## FeB-type HfSi
DFT-PBEsol results
volume: 16.8 Å³/atom
experimental value: volume = 16.97 Å³/atom (diffraction)

## Sb2Se2Te in R3m, no. 160
PBE+D3(BJ) results
volume: 27.8 Å³/atom
experimental value: volume = 28.79 Å³/atom (diffraction)

## Mg2SeS in P4/mmm
rSCAN results
volume: 19.0 Å³/atom

## CaI2 in Pnnm, no. 58
DFT (LDA) results
volume: 38.0 Å³/atom

## Hf4Sn2SiGeO16 in Pmmm
SevenNet-0+D3(BJ) (machine-learned potential) results
volume: 11.5 Å³/atom

## SnGe4Si in P3m1, no. 156
DFT-PBE results
volume: 25.4 Å³/atom

## TeCrO6 in Pm, no. 6
PBE+D3(BJ) results
volume: 14.5 Å³/atom

## Ge3Sb2Se2STe3 in Cm, no. 8
DFT-r2SCAN results
volume: 28.9 Å³/atom

## ordered Ta0.5Nb0.5WO4 in Cmm2, no. 35
DFT-PBE results
volume: 11.6 Å³/atom

## ordered Mg0.5Zn0.5SiO3 in Cm, no. 8
MACE-MPA-0 (machine-learned potential) results
volume: 10.9 Å³/atom

## ordered Al0.5InGa0.5NAs in P2, no. 3
DFT-PBE results
volume: 19.1 Å³/atom

## KTlTiF6 in P3m1, no. 156
DFT-PBEsol results
volume: 15.4 Å³/atom

## ordered In0.5Ga0.5Te in I222, no. 23
DFT (LDA) results
volume: 27.8 Å³/atom

## Mg6P3Br2Cl in R32
DFT-PBEsol results
volume: 23.6 Å³/atom

## Li2TaSbN4 in C2/m
PET-OMAD-S (machine-learned potential) results
volume: 10.7 Å³/atom

## Pd3Sb2Se2 in C2/m
PET-OMAD-S (machine-learned potential) results
volume: 20.1 Å³/atom

## Li3Ga2 in R-3m
DFT-PBE results
volume: 15.5 Å³/atom
experimental value: volume = 15.30 Å³/atom (diffraction)

## YF3 in P-3m1, no. 164
DFT-PBEsol results
volume: 14.4 Å³/atom
experimental value: YF3 (Pnma): volume = 11.96 Å³/atom (diffraction)

## IrSn4 in Ccce, no. 68
DFT-PBEsol results
volume: 22.8 Å³/atom
experimental value: IrSn4 (I41/acd): volume = 22.66 Å³/atom (diffraction)

## V5CrSi2 in P-4m2, no. 115
SevenNet-0 (machine-learned potential) results
volume: 12.8 Å³/atom

## Th2AsPTe2 in P-4m2, no. 115
DFT-r2SCAN results
volume: 27.1 Å³/atom

## LiMoO3 in R-3c, no. 167
DFT-PBEsol results
volume: 10.3 Å³/atom

## Sn4Ge8Se3STe8 in P3m1, no. 156
DFT-PBE results
volume: 28.2 Å³/atom

## beta-LiAsSe2
PET-MAD-S 1.6 (machine-learned potential) results
volume: 22.8 Å³/atom
experimental value: volume = 21.74 Å³/atom (100 K, diffraction)